{"compound": "Ba2MgO3", "space_group": "No. 164", "method": "HSE06 hybrid DFT", "V/N [Å^3/atom]": 16.8}
{"compound": "Sb2S2Te", "space_group": "No. 166", "system": "(0001) in-plane biaxial strain of -0.75%", "method": "r2SCAN+D4", "V/N [Å^3/atom]": 26.8}
{"compound": "Ti3Rh", "space_group": "No. 63", "method": "optPBE-vdW", "V/N [Å^3/atom]": 15.8}
{"compound": "Mg2ZrAu4Ge", "space_group": "P4/mmm", "method": "r2SCAN+SOC", "V/N [Å^3/atom]": 18.2}
{"compound": "TlGeSbCl6", "space_group": "No. 149", "method": "vdW-DF2", "remark": "doubtful: it relaxed to a cell whose proportions differ from the given one's by over 8%", "V/N [Å^3/atom]": 32.2}
{"compound": "TaNbAsP", "space_group": "No. 7", "method": "HISS", "V/N [Å^3/atom]": 16.3}
{"compound": "MgGa2Se3Te", "space_group": "No. 1", "system": "uniaxial strain ε = +1.5% along [010]", "method": "DFT (PBEsol)", "V/N [Å^3/atom]": 26.7}
{"compound": "zinc-blende gallium nitride", "system": "at 4 GPa", "method": "PET-OMat-S (machine-learned potential)", "V/N [Å^3/atom]": 11.5, "measured": "GaN (P63mc) at ambient pressure: volume = 11.52 Å³/atom (diffraction)"}
{"compound": "Na2MgSiS4", "space_group": "No. 121", "method": "vdW-DF2", "V/N [Å^3/atom]": 21.6}
{"compound": "W3TiCN3", "space_group": "No. 99", "method": "PET-OMAD-S (machine-learned potential)", "V/N [Å^3/atom]": 10.2}
{"compound": "MgCd2HgS4", "space_group": "I-42m", "method": "PET-OMat-S (machine-learned potential)", "V/N [Å^3/atom]": 25.5}
{"compound": "ordered Ta0.5Nb1.5Ru", "space_group": "No. 38", "method": "DFT (PBEsol)", "V/N [Å^3/atom]": 16.2}